Computed values

Formula; Space group; Method; Result; measured
LiAuS; Cmcm; DFT (r2SCAN); "ion-clamped dielectric constant 5.76; frequency of the lowest Γ-point optical mode 52 1/cm; top of the phonon spectrum at Γ with the LO–TO correction applied 457 1/cm"; -
HgZn2S3; Imm2; DFT (r2SCAN); ion-clamped dielectric constant 6.38; -
monoclinic CsSbO(OH)2; P21/m, no. 11; hybrid DFT (HSE06); "ion-clamped dielectric constant 2.71; frequency of the lowest Γ-point optical mode 37 1/cm; top of the phonon spectrum at Γ with the LO–TO correction applied 3152 1/cm"; -
GeC4; I41/a; DFT (r2SCAN); "ion-clamped dielectric constant 7.27; frequency of the lowest Γ-point optical mode 287 1/cm; top of the phonon spectrum at Γ with the LO–TO correction applied 1103 1/cm; inverse effective dielectric constant (1/ε∞ − 1/ε_0) 0.0176"; -
orthorhombic cesium silver zirconium telluride Cs2Ag2ZrTe4; C222, no. 21; DFT (r2SCAN); "ion-clamped dielectric constant 5.47; min. optical phonon freq. 36 1/cm; top of the phonon spectrum at Γ with the LO–TO correction applied 234 1/cm; greatest of the three principal refractive indices 2.40; largest principal Born effective charge of Zr 2.34 e"; -
α-cristobalite GaPO4; -; DFT (r2SCAN); ion-clamped dielectric constant 2.54; GaPO4 (P3121): electronic permittivity 2.57 (optical)
tetragonal LiInO2; -; DFT (r2SCAN); "ion-clamped dielectric constant 3.96; min. optical phonon freq. 130 1/cm; top of the phonon spectrum at Γ with the LO–TO correction applied 672 1/cm; summed width of the hyperbolic frequency windows 444 1/cm"; -
tetragonal lead lanthanum sulfide PbLa2S4; I-42d, no. 122; DFT (r2SCAN); "ion-clamped dielectric constant 8.30; min. optical phonon freq. 32 1/cm; top of the phonon spectrum at Γ with the LO–TO correction applied 291 1/cm"; -
rhombohedral rubidium terbium fluoride Rb3TbF6; R3, no. 146; DFT (r2SCAN); "ion-clamped dielectric constant 1.98; frequency of the lowest Γ-point optical mode 51 1/cm; top of the phonon spectrum at Γ with the LO–TO correction applied 467 1/cm; average frequency of the IR-active modes 85 1/cm"; -
orthorhombic KOCN; Ima2, no. 46; DFT (r2SCAN); "ion-clamped dielectric constant 2.29; frequency of the lowest Γ-point optical mode 99 1/cm; top of the phonon spectrum at Γ with the LO–TO correction applied 2255 1/cm"; -
tetragonal tin sulfide SnS; P4/nmm, no. 129; DFT (r2SCAN); ion-clamped dielectric constant 13.16; SnS (Pnma): electronic permittivity 19 (single crystal, along b, 300 K, oscillator fit to polarised far-infrared reflectivity)
orthorhombic molybdenum oxide MoO3; Pmc21, no. 26; DFT (r2SCAN); ion-clamped dielectric constant 5.32; MoO3 (Pnma): electronic permittivity 5.7
orthorhombic Nd2TiO2Se3; Cmcm, no. 63; DFT (r2SCAN); "ion-clamped dielectric constant 9.05; min. optical phonon freq. -97 1/cm; top of the phonon spectrum at Γ with the LO–TO correction applied 597 1/cm; greatest of the three principal refractive indices 3.37; largest principal Born effective charge of Ti 8.77 e"; -
orthorhombic CsBi2ClF6; Pnnm, no. 58; DFT (r2SCAN); ion-clamped dielectric constant 3.07; -
orthorhombic LaCuGeTe2Se; Cmcm, no. 63; DFT (r2SCAN); ion-clamped dielectric constant 14.70; -
NaAcS2; R-3m; DFT (r2SCAN); "ion-clamped dielectric constant 4.46; min. optical phonon freq. 99 1/cm; top of the phonon spectrum at Γ with the LO–TO correction applied 285 1/cm; vibrational frequency of sodium moving in phase with its own copies 131 1/cm"; -
monoclinic Cs2KSc3Hf2S10; Cm, no. 8; DFT (r2SCAN); ion-clamped dielectric constant 5.11; -
orthorhombic calcium lutetium silver selenide Ca2LuAgSe4; Cmmm, no. 65; DFT (r2SCAN); ion-clamped dielectric constant 6.38; -
orthorhombic cesium cadmium gold selenide CsCdAuSe2; Cmme, no. 67; DFT (r2SCAN); ion-clamped dielectric constant 5.33; -
monoclinic cesium lead bismuth sulfide CsPbBiS3; P21/m, no. 11; DFT (r2SCAN); ion-clamped dielectric constant 8.19; -
cubic zinc iridium telluride ZnIr2Te4; Fd-3m, no. 227; DFT (r2SCAN); ion-clamped dielectric constant 14.84; -
hexagonal beta-CuSCN; -; DFT (r2SCAN); "ion-clamped dielectric constant 4.59; frequency of the lowest Γ-point optical mode 26 1/cm; top of the phonon spectrum at Γ with the LO–TO correction applied 2207 1/cm; inverse effective dielectric constant (1/ε∞ − 1/ε_0) 0.0293"; -
tetragonal NiSi5P4; I-4, no. 82; DFT (r2SCAN); ion-clamped dielectric constant 16.11; -
Ba2CaCl6; P-62m; DFT (r2SCAN); "ion-clamped dielectric constant 3.18; frequency of the lowest Γ-point optical mode 65 1/cm; top of the phonon spectrum at Γ with the LO–TO correction applied 242 1/cm; average frequency of the IR-active modes 109 1/cm"; -
AlO(OH); Pmn21; DFT (r2SCAN); "ion-clamped dielectric constant 3.01; frequency of the lowest Γ-point optical mode 286 1/cm; top of the phonon spectrum at Γ with the LO–TO correction applied 2934 1/cm; average frequency of the IR-active modes 447 1/cm"; -
CdC2O4; P21/c; DFT (r2SCAN); ion-clamped dielectric constant 3.03; -
orthorhombic cesium bismuth copper sulfide CsBi2CuS4; Cmc21, no. 36; DFT (r2SCAN); ion-clamped dielectric constant 10.75; -
rhombohedral double perovskite Ba2BiSbO6; -; hybrid DFT (HSE06); "ion-clamped dielectric constant 4.64; frequency of the lowest Γ-point optical mode 26 1/cm; top of the phonon spectrum at Γ with the LO–TO correction applied 700 1/cm"; -
TiGe2O6; C2; DFT (r2SCAN); "ion-clamped dielectric constant 3.09; min. optical phonon freq. 98 1/cm; top of the phonon spectrum at Γ with the LO–TO correction applied 981 1/cm; spectral width with ε′ < 0 between 770 and 1250 cm⁻¹ 104 1/cm"; -
monoclinic K2MoO3Se; C2/m, no. 12; DFT (r2SCAN); ion-clamped dielectric constant 3.16; -
orthorhombic Ca4MgSi2N6; Fddd, no. 70; DFT (r2SCAN); "ion-clamped dielectric constant 4.70; frequency of the lowest Γ-point optical mode 61 1/cm; top of the phonon spectrum at Γ with the LO–TO correction applied 960 1/cm; average frequency of the IR-active modes 90 1/cm"; -
BaAl2O(BO3)2; R32; DFT-PBEsol; "ion-clamped dielectric constant 2.54; frequency of the lowest Γ-point optical mode 37 1/cm; top of the phonon spectrum at Γ with the LO–TO correction applied 1384 1/cm; inverse effective dielectric constant (1/ε∞ − 1/ε_0) 0.228"; electronic permittivity 2.3 (along c, square of the refractive index at the longest measured wavelength)